First-principles data

With HSE06+D3(BJ), we obtain for monoclinic Sr$_2$H$_4$SeS$_3$ (space group Cm) (ε_[001] = -1%, uniaxial) an atomic volume of 21.3 Å³ per atom.

With LDA, we obtain for monoclinic AgRb$_5$C$_2$O$_6$F$_2$ (space group Pm) (remark: doubtful) a directionally averaged hole effective mass (harmonic mean) of 6.022 m₀.

Calculations on cubic YMg$_3$ (space group Pm-3m) with LDA yield an atomic volume of 23.7 Å³ per atom.

Calculations on orthorhombic Cs$_3$FrBr$_4$ (space group Cmmm) (-2.25% biaxial strain parallel to (010)) with PBEsol (remark: without LO-TO splitting) yield a highest-frequency Γ mode without LO–TO splitting of 91 1/cm.

With rVV10, we obtain for Ti4S5Se3 (space group Pm) an electronic density of states near the Fermi level (within about 0.4 eV) of 0.316 states/eV per atom.

With HSEsol, we obtain for trigonal Ag$_2$CaSe$_2$ (space group P-3m1) a calculated smallest direct gap of 1.441 eV and a directionally averaged hole effective mass (harmonic mean) of 0.311 m₀.

Calculations on NbCoSi (space group F-43m) (+1.5% uniaxial strain along [111]) with PET-OMat-S (machine-learned potential) yield an atomic volume of 15.1 Å³ per atom.

With MS-B86bl, we obtain for γ′-tetranickel nitride ((001) in-plane biaxial strain of +2.4%, no out-of-plane cell relaxation) (remark: doubtful: the cells may be in different spin or electronic states, so their differences needn't come from the stated change) an electronic density of states near the Fermi level (within about 0.2 eV) of 1.366 states/eV per atom, an electron spin polarization in an energy window around E$_F$ of -54.01 % and a maximum local spin moment of 0.828 μ_B.

With PBEsol, we obtain for Sc3In2N5 (space group Immm) an incompressibility of 200 GPa.

Calculations on cubic Au$_3$Zn (space group Pm-3m) with PBEsol yield a ΔH$_f$ of -0.13 eV/atom.

With PBEsol, we obtain for HgPb2I2Cl2 (space group Cm) an incompressibility of 12 GPa.

With HISS, we obtain for monoclinic Sn$_3$SeTe$_2$ (space group C2/m) an atomic volume of 31.2 Å³ per atom.

With PET-MAD-S 1.6 (machine-learned potential), we obtain for trigonal TiNb$_2$TaN$_4$ (space group P3m1) (remark: without LO-TO splitting) a highest-frequency Γ mode without LO–TO splitting of 713 1/cm.

With HSEsol, we obtain for NiSn (space group P63/mmc) a calculated E$_g$ of 0.00 eV.

Calculations on Ge5SSeTe3 (space group R3m, No. 160) with rev-vdW-DF2 (remark: doubtful: it includes the strain energy of another functional's geometry) yield a ΔH$_f$ of -0.02 eV/atom.

Calculations on orthorhombic Ga$_3$PtLa$_2$ (space group Imm2) with PET-OMAD-S (machine-learned potential) yield a ΔH$_f$ of -0.84 eV/atom.

When AlSb (cubic, F-43m) is measured, the band gap is 1.62 eV (298 K). With r²SCAN, we obtain for wurtzite AlSb (space group P63mc) a calculated E$_g$ of 1.40 eV.

Calculations on tetragonal iridium dioxide (space group P4$_2$/mnm) with LDA yield an electronic density of states near the Fermi level (within about 0.2 eV) of 0.481 states/eV per atom.

With MACE-MPA-0+D3(BJ) (machine-learned potential), we obtain for AgNCO (space group Cmcm) an atomic volume of 15.5 Å³ per atom.

With r²SCAN, we obtain for Ti2Zr2BiSb (space group Cmcm) an atomic volume of 21.6 Å³ per atom.

With SevenNet-l3i5 (machine-learned potential), we obtain for rhombohedral PbRb$_2$GeBr$_6$ (space group R-3) (under 3 GPa) an atomic volume of 32.8 Å³ per atom.

Calculations on tetragonal TaSiP (space group P4/nmm) with HSE03 yield an atomic volume of 15.0 Å³ per atom.

Calculations on tetragonal AuZr$_2$Hf (space group P4/mmm) with PBEsol yield a ΔH$_f$ of -0.33 eV/atom.

Measurements on unstrained Sc2Si2O7 (C2/m) find a volume of 11.47 Å³/atom (diffraction). With PBEsol, we obtain for pyrochlore scandium disilicate (-3% biaxial strain parallel to (111)) an atomic volume of 8.8 Å³ per atom.